{"formula": "scandium oxide", "sg": "R-3c, #167", "case": "+1% uniaxial strain along [0001]", "xc": "rigid-ion Morse (force field)", "total energy per atom referenced to zero strain [meV atom⁻¹]": 0.818, "stress along the uniaxial loading direction (positive for tension) [GPa]": 2.214}
{"formula": "gamma-Si3N4", "sg": "Fd-3m", "case": "-0.75% biaxial strain in the (001) plane", "xc": "r²SCAN", "total energy per atom referenced to zero strain [meV atom⁻¹]": 1.842, "average in-plane stress (σxx + σyy)/2 (tensile > 0) [GPa]": -4.832}
{"formula": "Ag2Cu2Al3", "sg": "I4mm", "case": "+0.5% biaxial strain in the (001) plane", "xc": "r²SCAN", "lattice constant a [Å]": 3.192, "c [Å]": 20.05, "density [g cm⁻³]": 6.889, "nearest-neighbor distance averaged over all atoms [Å]": 2.588, "smallest first-neighbour distance of copper [Å]": 2.485, "maximum first-shell Cu–neighbour separation r_max [Å]": 2.781}
{"formula": "VAsI", "case": "2D sheet", "xc": "GGA-PBE", "magnetization M [μ_B/atom]": 0.3}
{"formula": "Sr2Mn2O5", "sg": "P4/mmm, #123", "case": "spins ferromagnetic", "xc": "GGA-PBEsol", "lattice constant a [Å]": 5.419, "c [Å]": 3.707, "density [g cm⁻³]": 5.569, "nearest-neighbor distance averaged over all atoms [Å]": 2.048}
{"formula": "Sn2CGe", "sg": "Pmn2_1, #31", "case": "at 2 GPa", "xc": "GGA-PBEsol", "V/N [A^3/atom]": 21}
{"formula": "manganese telluride", "sg": "P6_3/mmc, #194", "case": "+3.6% biaxial strain in the (0001) plane", "xc": "TPSS", "remark": "doubtful", "density of states N(E) averaged over approximately EF ± 0.2 eV [states/eV per atom]": 0.244}
{"formula": "TlGeI3", "sg": "R3m, #160", "case": "+1.6% uniaxial strain along [0001], other dimensions held", "xc": "r²SCAN", "computed band gap [eV]": 1.2}
{"formula": "quartz (silica)", "sg": "P3_221, #154", "case": "-3.6% uniaxial strain along [0001], other dimensions held", "xc": "BKS (force field)", "total energy per atom referenced to zero strain [meV atom⁻¹]": 6.236, "stress along the uniaxial loading direction (positive for tension) [GPa]": -4.588}
{"formula": "CdZn4S5", "sg": "R3m, #160", "case": "-1.2% biaxial strain in the (0001) plane", "xc": "PET-OMAD-S (machine-learned potential)", "V/N [A^3/atom]": 20}
{"formula": "MgCdZn2O4", "sg": "P1, #1", "case": "P1 order with 47% unlike pairs", "xc": "SevenNet-l3i5 (machine-learned potential)", "energy relative to the ordered Cm structure [meV atom⁻¹]": -7.129}
{"formula": "ZrSnC2", "sg": "P-4m2, #115", "xc": "r²SCAN", "remark": "doubtful: it includes the strain energy of another functional's geometry", "ΔEf [eV atom⁻¹]": 0.2}
{"formula": "Gd2NiAl3", "sg": "P6_3/mmc, #194", "xc": "PBE+U", "magnetization M [μ_B/atom]": 2.5}
{"formula": "indium monotelluride", "sg": "P6_3/mmc, #194", "xc": "LDA", "density of states N(E) averaged over approximately EF ± 0.2 eV [states/eV per atom]": 0.341}
{"formula": "ScInAlN3", "sg": "P3m1", "case": "+2% biaxial strain in the (0001) plane", "xc": "HSE", "computed minimum direct energy gap [eV]": 3.441}
{"formula": "delafossite ScCuO2", "sg": "R-3m, #166", "xc": "PET-OMAD-S (machine-learned potential)", "V/N [A^3/atom]": 13, "observed": "volume = 12.75 Å³/atom (diffraction)"}
{"formula": "VPtTe4", "sg": "P2/m, #10", "xc": "r2SCAN+rVV10", "magnetization M [μ_B/atom]": 0.3}
{"formula": "B2NAs", "sg": "P-6m2, #187", "xc": "r2SCAN+rVV10", "ΔEf [eV atom⁻¹]": 0.6}
{"formula": "Hf5TiN6", "sg": "C2/m, #12", "xc": "r²SCAN", "V/N [A^3/atom]": 11}
{"formula": "ZnTe", "sg": "P63mc", "case": "+2% biaxial strain in the (0001) plane, other dimensions held", "xc": "Stillinger-Weber (force field)", "total energy per atom referenced to zero strain [meV atom⁻¹]": 8.422, "average in-plane stress (σxx + σyy)/2 (tensile > 0) [GPa]": 2.363}
{"formula": "HfNb2N3", "sg": "P4/mmm, #123", "case": "at 3 GPa", "xc": "r²SCAN", "lattice constant a [Å]": 3.129, "c [Å]": 13.36, "density [g cm⁻³]": 10.32, "nearest-neighbor distance averaged over all atoms [Å]": 2.191, "smallest first-neighbour distance of hafnium [Å]": 2.199, "maximum first-shell Hf–neighbour separation r_max [Å]": 2.233}
{"formula": "CrW2CN2", "sg": "Amm2, #38", "xc": "GGA-PBE", "remark": "doubtful: it includes the strain energy of another functional's geometry", "ΔEf [eV atom⁻¹]": -0.2}
{"formula": "delta-niobium nitride", "xc": "GGA-PBEsol", "lattice constant a [Å]": 4.378, "density [g cm⁻³]": 8.460, "nearest-neighbor distance averaged over all atoms [Å]": 2.189, "smallest first-neighbour distance of niobium [Å]": 2.189, "maximum first-shell Nb–neighbour separation r_max [Å]": 2.189, "observed": "a = 4.419 Å (rock-salt), density = 8.47 g/cm³ (cubic, 298 K)"}
{"formula": "YScGa2N4", "sg": "Cm, #8", "xc": "SevenNet-0 (machine-learned potential)", "minimum optical phonon frequency ω_min at the Γ point (imaginary modes negative) [cm^-1]": -110.9}
{"formula": "AlHf2VO8", "sg": "I-4, #82", "xc": "GGA-PBE", "V/N [A^3/atom]": 11}
{"formula": "SiGe", "sg": "R-3m, #166", "case": "-1% biaxial strain in the (0001) plane", "xc": "SevenNet-l3i5 (machine-learned potential)", "remark": "without LO-TO splitting", "highest optical phonon frequency at Γ [cm^-1]": 461, "observed": "Si0.5Ge0.5 (diamond-type random alloy, Fd-3m): highest zone-centre phonon = 490 cm⁻¹ (film, 300 K, Raman scattering)"}
{"formula": "rhombohedral antimony", "sg": "R-3m, #166", "case": "-2.25% uniaxial strain along [1-100], other dimensions held", "xc": "GGA-PBE", "remark": "doubtful", "density of states N(E) averaged over approximately EF ± 0.2 eV [states/eV per atom]": 0.093}
{"formula": "hafnium silicate", "sg": "P-3m1, #164", "xc": "GGA-PBE", "V/N [A^3/atom]": 23, "observed": "HfSiO4 (I41/amd): volume = 10.73 Å³/atom (diffraction)"}
{"formula": "GeSb2SeTe3", "sg": "R3m", "xc": "PET-MAD-S 1.6 (machine-learned potential)", "ΔEf [eV atom⁻¹]": 0.0}
{"formula": "MgAl2ZrO6", "sg": "R32, #155", "case": "at 3 GPa", "xc": "rigid-ion Morse (force field)", "V/N [A^3/atom]": 9}
{"formula": "Lu", "sg": "P63/mmc", "xc": "GGA-PBEsol", "density of states N(E) averaged over approximately EF ± 0.2 eV [states/eV per atom]": 1.631, "average band velocity magnitude at EF [10⁵ m/s]": 3.102}
{"formula": "TiMoN2", "sg": "P-6m2", "xc": "PET-OMat-S (machine-learned potential)", "V/N [A^3/atom]": 10}